Calculated properties

SrHfTa2O8 (Cm), +1.5% biaxial strain in the (001) plane by HSE06@PBE → calculated band gap 5.05 eV
ScGaAlN3 (P3m1), +3.6% shear strain between [1-100] and [11-20] by DFT-LDA → calculated band gap 1.10 eV
ordered Ta0.25Nb0.75P (C2), +0.75% uniaxial strain along [100] by WC → calculated band gap 0.00 eV
Ti2MnFe (P4/mmm), +0.75% biaxial strain in the (001) plane by PBE+D2 → calculated band gap 0.00 eV
Ru3Pt2 (P-3m1) by GGA-PBEsol → calculated band gap 0.00 eV
KSrCO3F (P-6m2) by PBE0@PBE → calculated band gap 6.62 eV [experiment: optical gap = 6.36 eV (single crystal, UV transmission cut-off wavelength)]
cubic perovskite KBiO3, at 2 GPa by DFT-LDA → calculated band gap 0.00 eV [experiment: KBiO3 (phase not stated) at ambient pressure: band gap = 2.04 eV]
Hf2PtNiGe2 (P-4m2), +1% biaxial strain in the (001) plane by r²SCAN0 → calculated band gap 1.34 eV
HfZrVTe6 (P3m1), +1.5% uniaxial strain along [1-100] by GGA-PBE → calculated band gap 0.00 eV
SnO2 (I4/m), +1.6% uniaxial strain along [001] by HSE06@PBE → calculated band gap 3.11 eV [experiment: unstrained SnO2 (rutile, P42/mnm): band gap = 3.7 eV (0 K)]
Ga6P3As2Sb (Cm) by PBE0@PBE → calculated band gap 1.69 eV
W3S5Te, 2D slab by GFN1-xTB (tight binding) → calculated band gap 2.02 eV
ZrPtGe (F-43m) by HSE → calculated band gap 1.55 eV
PbSiAs2 (R3m) by PBE0 → calculated band gap 1.00 eV
Cd3SeTe2 (Imm2), +1.5% biaxial strain in the (010) plane by r²SCAN → calculated band gap 0.94 eV
Nb3MoO8 (Cmmm), -2% biaxial strain in the (100) plane by GGA-PBEsol → calculated band gap 0.00 eV
ordered MgTe0.25S0.25Se0.5 (Pm) by HSE06@PBE → calculated band gap 2.70 eV
ScAlN2 (P4/mmm) by r²SCAN → calculated band gap 1.13 eV
ordered GaSe0.25S0.75 (P3m1) by HSE06@PBE → calculated band gap 2.10 eV
MnTe (P63/mmc), at 1 GPa by r²SCAN (remark: doubtful: so small a gap may close between the k-points) → calculated band gap 0.09 eV [experiment: MnTe (P63/mmc): band gap = 1.3 eV (roughly, an indirect gap, at liquid-helium temperature, on a bulk sample)]
GeSi5 (I-4m2) by GGA-PBEsol → calculated band gap 0.43 eV
paraelectric hexagonal YMnO3, no spin by GGA-PBEsol → calculated band gap 0.00 eV [experiment: YMnO3 (hexagonal, P63cm): optical gap = 1.28 eV (single crystal, 298 K, absorption edge)]
MgZnO2 (P3m1), P3m1 order with 33% unlike pairs by HSE06@PBE → calculated band gap 3.40 eV [experiment: MgZnO2 (alloy, P63mc): band gap = 4.5 eV (film)]
Ruddlesden-Popper Ba2SnO4, -1.2% biaxial strain in the (001) plane by PBE0@PBE → calculated band gap 4.90 eV